Simulation summary

ZrNi<sub>2</sub>In [P6<sub>3</sub>/mmc, #194] / HSE06 hybrid DFT / N(E) within ~0.2 eV of E<sub>F</sub> 0.502 states/eV per atom
In<sub>4</sub>Al<sub>2</sub>PSb<sub>5</sub> [P3m1, #156], +3% (0001) biaxial strain / GAM / energy difference ΔE with respect to the unstrained lattice 14.59 meV per atom / ⟨σ<sub>∥</sub>⟩ (tension positive) 2.227 GPa
Cs2AgTlCl2F4 [I4/mmm] / SevenNet-l3i5+D3(BJ) (machine-learned potential) / E<sub>form</sub> -1.87 eV per atom
Ga<sub>4</sub>P<sub>2</sub>AsSb [Pmm2, #25] / HSE06 hybrid DFT / calculated E<sub>g</sub> 1.11 eV
NaHClBr [Cm], +1.5% biaxial strain in the (100) plane, other dimensions held / DFT-LDA / calculated E<sub>g</sub> 4.10 eV
tetragonal double perovskite Sr2CdWO6, at 6 GPa / r2SCAN+D3(BJ)-ATM (remark: without LO-TO splitting) / highest optical phonon frequency at Γ 875 cm^-1 [experiment: Sr2CdWO6 (P21/c) at ambient pressure: highest zone-centre phonon = 824 cm⁻¹ (powder, Raman)]
Al<sub>2</sub>SnSi<sub>3</sub>O<sub>11</sub> [P1, #1] / MS1 / calculated E<sub>g</sub> 2.83 eV
BaPbO<sub>3</sub> [R3m, #160] / HISS (remark: doubtful) / calculated direct band gap 1.492 eV